First-principles data

formula  symmetry  case  theory  remark  ω_max(Γ) [1/cm]  lab value
SrAuBi  P63/mmc  -1% biaxial strain in the (10-10) plane  SevenNet-l3i5 (machine-learned potential)  without LO-TO splitting  91  -
Cs₂Pb₂I₃Br₃  #25  -  SevenNet-l3i5 (machine-learned potential)  without LO-TO splitting  129  -
Ga₂O₃  #160  -  SevenNet-0 (machine-learned potential)  without LO-TO splitting  640  Ga2O3 (beta, monoclinic, C2/m): highest zone-centre phonon = 767.3 cm⁻¹ (293 K, polarized micro-Raman)
InFeO₃  #155  -  SevenNet-0 (machine-learned potential)  without LO-TO splitting  581  -
anti-litharge CuI  -  -  r2SCAN+rVV10  without LO-TO splitting  148  CuI (F-43m): highest zone-centre phonon = 133 cm⁻¹ (single crystal, 80 K, Raman)
hcp Pd  P63/mmc  -  DFT-LDA  without LO-TO splitting  233  -
Bi₂TeO₆  #148  -  MACE-MPA-0 (machine-learned potential)  without LO-TO splitting  673  -
GaAl₂  #139  pressure: 2.5 GPa  DFT (PBE)  without LO-TO splitting  292  -
TiCu  #129  under biaxial strain of -4.5% in the (001) plane, other dimensions fixed  EAM (force field)  without LO-TO splitting  316  -
CuGaCd  #47  -  DFT-LDA  without LO-TO splitting  247  -
TiSiO₄  #65  -  LDA+U  without LO-TO splitting  871  -
WSiC₂  #156  -  DFT (PBEsol)  without LO-TO splitting  828  -
MgPdZn₂  #225  -  DFT (PBEsol)  without LO-TO splitting  273  -
Sn₂GeSi  #115  pressure: 3 GPa  PBE+D3  without LO-TO splitting  348  -
Li₂Ag  #191  in the unit cell of Li₂Pd  DFT (PBEsol)  without LO-TO splitting  483  -
2H delafossite CuInO₂  -  -  DFT (PBE)  without LO-TO splitting  678  CuInO2 (3-layer polytype, R-3m): highest zone-centre phonon = 678 cm⁻¹ (powder, Raman)